YScO4 [Cm] / DFT-r2SCAN / volume 11.8 Å³ per atom
TaNbMo12 [R-3], +1.5% biaxial strain in the (0001) plane / SevenNet-l3i5 (machine-learned potential) / volume 16.3 Å³ per atom
YPd<sub>5</sub>Al<sub>4</sub> [No. 123] / HISS / volume 15.4 Å³ per atom
Eu2Zn7Al [P-4m2], +2% uniaxial strain along [110] / DFT-PBEsol / volume 18.7 Å³ per atom
Mg2AlSi2 [Immm], -0.8% uniaxial strain along [010] / DFT-r2SCAN / volume 17.8 Å³ per atom
γ-Cu<sub>3</sub>Sn / HSEsol / volume 13.9 Å³ per atom; vs measured: Cu3Sn (Cmcm): volume = 14.27 Å³/atom (293 K, diffraction)
Ti<sub>2</sub>PtSe<sub>6</sub> [No. 12], at 4.5 GPa / vdW-DF-C09 / volume 20.1 Å³ per atom
Cs2KInCl4 [Cm] / WC / volume 36.7 Å³ per atom
ScRuAl<sub>5</sub> [No. 123] / DFT-HSE06 / volume 16.9 Å³ per atom
Cd<sub>2</sub>SiGeO<sub>6</sub> [No. 148], R-3 order with 100% unlike pairs / DFT-r2SCAN / volume 10.9 Å³ per atom
Sc<sub>2</sub>InS [No. 166] / DFT-r2SCAN / volume 20.9 Å³ per atom
ScSb [Pm-3m] / WC / volume 22.8 Å³ per atom; vs measured: ScSb (Fm-3m): volume = 25.05 Å³/atom (diffraction)
Zr<sub>3</sub>Ti<sub>5</sub>Si<sub>8</sub> [No. 6] / PET-MAD-S 1.6 (machine-learned potential) / volume 15.9 Å³ per atom
HfZr2Pt4Ge4 [Immm], at 6 GPa / DFT-r2SCAN / volume 16.6 Å³ per atom
Ta2WMo5 [I4/mmm] / PET-MAD-S 1.6 (machine-learned potential) / volume 16.3 Å³ per atom
Zn2Sb2O7 [C2/m], -1.2% uniaxial strain along [001] / DFT-PBEsol / volume 14.3 Å³ per atom